Compound; Space group; Case; Functional; Remark; Result; observed
Cu2GeSe2Te; Imm2; -; DFT-r2SCAN; -; "a 4.068 Å; unit cell dimension b 11.94 Å; lattice parameter c 5.730 Å; volumetric mass density 5.792 g cm⁻³; ⟨dNN⟩ 2.426 Å"; -
tetragonal AgBa2; I4/mmm; -; r²SCAN+SOC; doubtful: it includes the strain energy of another functional's geometry; enthalpy of formation -0.2 eV/atom; -
tetragonal Al6Co4NbTa; I4/mmm; (100) plane strained biaxially by +0.5%; DFT-PBEsol; -; "mean density of states in a window of roughly ±0.4 eV centred on EF 0.526 states/eV per atom; energy relative to the unstrained structure 0.610 meV per atom; mean in-plane stress (negative in compression) 1.502 GPa"; -
tetragonal ordered AuBr0.5I0.5; P-421m; under uniaxial strain of +1% in the [110] direction; rVV10; -; "energy relative to the unstrained structure 0.166 meV per atom; applied uniaxial stress (σ > 0 for tension) 0.171 GPa"; -
tetragonal Cu2BaP2; I4/mmm; -; WC; -; mean density of states in a window of roughly ±0.2 eV centred on EF 0.481 states/eV per atom; -
chalcostibite CuSbS2; -; under uniaxial strain of +1.2% in the [100] direction; PET-OMat-S (machine-learned potential); -; volume per atom 21 Å3/atom; unstrained CuSbS2 (Pnma): volume = 20.69 Å³/atom (diffraction)
Sn2Ta2O7; C2/m; -; SOGGA11; -; theoretical bandgap 1.7 eV; -
Ta10CoCu; C2/m; -; EAM (force field); -; "speed of sound (shear waves, polycrystal) 1.833 km/s; elastic Debye temperature θD 238.9 K"; -
Ruddlesden-Popper SnBa2O4; I4/mmm; under uniaxial strain of +2% in the [110] direction; DFT-PBEsol; -; volume per atom 16 Å3/atom; unstrained SnBa2O4 (I4/mmm): volume = 16.17 Å³/atom (diffraction)
orthorhombic Nb2TaP5; Cmc21; -; DFT (LDA); -; mean density of states in a window of roughly ±0.4 eV centred on EF 0.453 states/eV per atom; -
V2Os3; I4/mmm; -; DFT-r2SCAN; -; "volumetric mass density 16.19 g cm⁻³; ⟨dNN⟩ 2.529 Å; a 2.991 Å; lattice parameter c 15.42 Å; mean first-shell distance ⟨R⟩ for the Os site 2.673 Å"; -
Eu2SeTe; Pmmn; -; DFT-HSE06; -; maximum local spin moment 6.938 Bohr magnetons; -
hexagonal In2Pt3Sr; P6/mmm; -; SCAN; -; enthalpy of formation -0.8 eV/atom; -
Mn5Fe; P-62m; -; DFT-r2SCAN; -; volume per atom 10 Å3/atom; -
rhombohedral Mg2GeZn2O5; R3m; keeping the Mg2CdZn2O5 lattice; DFT-PBEsol; without LO-TO splitting; highest-frequency Γ mode without LO–TO splitting 585 cm⁻¹; -
cubic Bi3In4N; P-43m; -; PET-OMAD-S (machine-learned potential); doubtful: the cell and its end members may not have kept one structure; enthalpy of mixing ΔH_mix from the F-43m end members InN and InBi 155.7 meV per atom; -
cubic FeCrTa2; Fm-3m; (001) plane strained biaxially by +1%; r²SCAN+rVV10; -; "mean density of states in a window of roughly ±0.2 eV centred on EF 0.303 states/eV per atom; ⟨vF⟩ 3.984 10⁵ m/s; energy relative to the unstrained structure 4.749 meV per atom; mean in-plane stress (negative in compression) 5.329 GPa"; -
Pb3SiO6; R-3; -; MACE-MPA-0 (machine-learned potential); -; "G_VRH 42.87 GPa; modulus of elasticity (Hill average) 115.8 GPa; single-crystal elastic constant C11 178.8 GPa; single-crystal elastic constant C12 94.92 GPa; single-crystal elastic constant C13 97.36 GPa; single-crystal elastic constant C33 241.4 GPa"; -
monoclinic InB2NSb2; Cm; -; revTPSS; doubtful; mean density of states in a window of roughly ±0.2 eV centred on EF 0.166 states/eV per atom; -
monoclinic BiScSe3; P21/m; -; optB88-vdW; -; directionally averaged hole effective mass (harmonic mean) 0.517 m₀; -
orthorhombic CuNiYLa; Amm2; -; DFT-r2SCAN; -; "mean density of states in a window of roughly ±0.2 eV centred on EF 0.808 states/eV per atom; polarization-averaged intraband plasma energy 3.675 eV; orientationally averaged ρλ figure of merit 14.28 10⁻¹⁶ Ω m²"; -
tetragonal Cr8Mo; I4/mmm; -; PET-OMat-S (machine-learned potential); -; "G_VRH 112.8 GPa; modulus of elasticity (Hill average) 286.3 GPa; single-crystal elastic constant C11 406.9 GPa; single-crystal elastic constant C12 105.9 GPa; single-crystal elastic constant C13 108.0 GPa; single-crystal elastic constant C33 406.5 GPa"; -
SrRh2As2; I4/mmm; -; DFT-HSE06; -; mean density of states in a window of roughly ±0.2 eV centred on EF 0.364 states/eV per atom; -
orthorhombic Cd2Be2STe3; Pmm2; -; DFT-PBEsol; without LO-TO splitting; highest-frequency Γ mode without LO–TO splitting 491 cm⁻¹; -